Formula, Space group, System, Method, Work function Φ [eV], measured
MnGaSn, P4/nmm, "(100) face, 10.1-Å-thick slab", DFT (LDA), 4.70, -
TiIrO₄, P2₁/c, "(010) face, 9.7-Å-thick slab", DFT-PBE, 6.20, -
Fe₂CoNi, P4/mmm, "(110) face, 8.2-Å-thick slab", DFT-PBE, 4.71, -
ZrTiSi₂, P2₁/m, "(010) face, 5.5-Å-thick slab", DFT-PBEsol, 3.94, -
Mo, Im-3m, "(110) surface, 19.9 Å film", DFT-PBEsol, 4.68, work function = 4.95 eV ((110) face)
TiNbO₄, Cmmm, "(010) face, 10.1-Å-thick slab", DFT-PBEsol, 4.21, -
NbWS4, Pm, "sheet, 2 layers", DFT-PBE, 5.77, -
NbSiAs, -, "thin film exposing the (100) face, ~10 Å thick", DFT-PBE, 4.43, -
CoAg, R-3m, "(11-20) surface, 6.8 Å film", DFT-PBE, 4.27, -
Ru (ruthenium metal), -, "thin film exposing the (0001) face, ~13 Å thick", DFT-PBEsol, 5.14, -
NbN (niobium mononitride), I4₁md, "(110) face, 4.1-Å-thick slab", DFT-PBEsol, 2.93, NbN (phase not stated): work function = 3.92 eV
IrNiGe₂, Pmn2₁, "(100) face, 5.4-Å-thick slab", DFT-PBE, 4.65, -